Calculated properties

Compound & Symmetry & System & expt. & Functional & Remark & Result \\
\hline
Zn2PBr & #122 & neutral vacant Br site, cell size N_atoms = 32 & - & r2SCAN+rVV10 & - & theoretical maximum bandgap in the neighbourhood of the Fermi energy 1.359 eV; theoretical gap between the highest occupied and lowest unoccupied levels 0.000 eV \\
In3GaSeS3 & Pm & Pb substituting for In (next to 1 In and 3 S), 1 in 12 & - & r2SCAN0 & doubtful & theoretical maximum bandgap in the neighbourhood of the Fermi energy 1.343 eV \\
CsAuTe2Se & #15 & Pd dopant on an Au site, site fraction 1/6 & - & HSE06 hybrid DFT & - & theoretical maximum bandgap in the neighbourhood of the Fermi energy 0.504 eV; theoretical gap between the highest occupied and lowest unoccupied levels 0.000 eV \\
InGa3Te3Se & #156 & - & - & CAM-B3LYP & - & theoretical maximum bandgap in the neighbourhood of the Fermi energy 3.463 eV; theoretical gap between the highest occupied and lowest unoccupied levels 3.463 eV \\
ScSb3Se4Te2 & P1 & neutral Sb vacancy (site 2 of 3), 30-atom cell & - & HSE06+D3(BJ) & - & theoretical maximum bandgap in the neighbourhood of the Fermi energy 1.131 eV; theoretical gap between the highest occupied and lowest unoccupied levels 0.000 eV \\
magnesium zinc oxide MgZn3O4 & #65 & Sn dopant on a Zn site (site 2 of 2), site fraction 1/12 & MgZn3O4 (alloy, P63mc): band gap = 3.83 eV (film, optical absorption) & DFT (PBEsol) & - & theoretical maximum bandgap in the neighbourhood of the Fermi energy 0.582 eV; theoretical gap between the highest occupied and lowest unoccupied levels 0.582 eV \\
WAlO4 & C2/m & Ta substituting for Al, 1 in 6 & - & HSE06 hybrid DFT & - & theoretical maximum bandgap in the neighbourhood of the Fermi energy 1.741 eV; theoretical gap between the highest occupied and lowest unoccupied levels 0.000 eV \\
Pm2O3 & P-3m1 & - & - & HSE06 hybrid DFT & 4f levels left out & theoretical maximum bandgap in the neighbourhood of the Fermi energy 5.301 eV; theoretical gap between the highest occupied and lowest unoccupied levels 5.301 eV \\
intermetallic V2FeNiSn2 & #122 & neutral vacant Ni site, cell size N_atoms = 24 & - & RS-DDH & - & theoretical maximum bandgap in the neighbourhood of the Fermi energy 0.312 eV; theoretical gap between the highest occupied and lowest unoccupied levels 0.312 eV \\
ZnInGaSe3Te & #1 & neutral In self-interstitial, cell size N_atoms = 35 & - & HSE06 hybrid DFT & - & theoretical maximum bandgap in the neighbourhood of the Fermi energy 1.148 eV; theoretical gap between the highest occupied and lowest unoccupied levels 0.000 eV \\
TeSe3O & #1 & As dopant on a Se site (site 4 of 6), site fraction 1/18 & - & HSE06 hybrid DFT & - & theoretical maximum bandgap in the neighbourhood of the Fermi energy 1.660 eV; theoretical gap between the highest occupied and lowest unoccupied levels 0.000 eV \\
CrVO4-type indium vanadate & - & - & - & r2SCAN+rVV10 & - & theoretical maximum bandgap in the neighbourhood of the Fermi energy 3.718 eV; theoretical gap between the highest occupied and lowest unoccupied levels 3.718 eV \\
Pb7STe6 & #12 & neutral vacant Pb site (site 3 of 4), cell size N_atoms = 42 & - & r2SCAN meta-GGA & - & theoretical maximum bandgap in the neighbourhood of the Fermi energy 1.227 eV; theoretical gap between the highest occupied and lowest unoccupied levels 0.000 eV \\
barium indium chromium fluoride BaInCrF6 & #156 & Cd dopant on an In site, site fraction 1/6 & - & DFT (PBEsol) & doubtful & theoretical maximum bandgap in the neighbourhood of the Fermi energy 0.705 eV \\
tin titanium oxide Sn2TiO4 & #135 & - & optical gap = 1.5 eV (roughly, the onset of the photovoltage, at an unstated temperature, by surface photovoltage spectroscopy, on a powder) & DFT (PBEsol) & - & theoretical maximum bandgap in the neighbourhood of the Fermi energy 1.011 eV; theoretical gap between the highest occupied and lowest unoccupied levels 1.011 eV \\
La3NbO7 & Cmcm & neutral Nb vacancy, 44-atom cell & undoped La3NbO7 (phase not stated): band gap = 3.9 eV (powder) & DFT (PBEsol) & doubtful: the moment doesn't fit the electron count, so bands are partly filled on this k-mesh & theoretical maximum bandgap in the neighbourhood of the Fermi energy 3.023 eV; theoretical gap between the highest occupied and lowest unoccupied levels 0.000 eV \\
sodium cobalt oxide Na4CoO4 & #2 & neutral vacant Na site (site 1 of 4), cell size N_atoms = 36 & - & HSE06 hybrid DFT & not the ground state & theoretical maximum bandgap in the neighbourhood of the Fermi energy 2.063 eV; theoretical gap between the highest occupied and lowest unoccupied levels 0.000 eV; net spin magnetic moment per cell 19 μ_B; largest atomic spin magnetic moment 3.194 μ_B \\
SnGe6Si & #82 & - & - & GW (G0W0@r2SCAN) & - & theoretical maximum bandgap in the neighbourhood of the Fermi energy 0.686 eV; theoretical gap between the highest occupied and lowest unoccupied levels 0.686 eV \\
Mo5S3Se7 & #8 & Te dopant on a S site (site 2 of 3), Te doping level: 11.1% & - & DFT-LDA & - & theoretical maximum bandgap in the neighbourhood of the Fermi energy 0.863 eV; theoretical gap between the highest occupied and lowest unoccupied levels 0.863 eV \\
cesium iron sulfide CsFe2S3 & #12 & - & - & HSEsol & - & theoretical maximum bandgap in the neighbourhood of the Fermi energy 2.336 eV; theoretical gap between the highest occupied and lowest unoccupied levels 2.336 eV; largest atomic spin magnetic moment 3.162 μ_B \\
AgBSe2 & - & neutral vacant Ag site in a sheet, cell size N_atoms = 32 & - & DFT-LDA & - & theoretical maximum bandgap in the neighbourhood of the Fermi energy 1.446 eV; theoretical gap between the highest occupied and lowest unoccupied levels 0.000 eV \\
zirconium platinum selenide ZrPtSe4 & #12 & neutral interstitial Li atom, cell size N_atoms = 36 & - & r2SCAN-L & - & theoretical maximum bandgap in the neighbourhood of the Fermi energy 0.453 eV; theoretical gap between the highest occupied and lowest unoccupied levels 0.000 eV \\
beryllium zinc telluride BeZn7Te8 & #38 & - & - & r2SCAN+SOC & - & theoretical maximum bandgap in the neighbourhood of the Fermi energy 1.759 eV; theoretical gap between the highest occupied and lowest unoccupied levels 1.759 eV \\
manganese indium tantalum oxide Mn2InTaO6 & #146 & N dopant on an O site (site 1 of 2), site fraction 1/24 & - & GW (G0W0@r2SCAN) & - & theoretical maximum bandgap in the neighbourhood of the Fermi energy 2.878 eV; theoretical gap between the highest occupied and lowest unoccupied levels 2.878 eV \\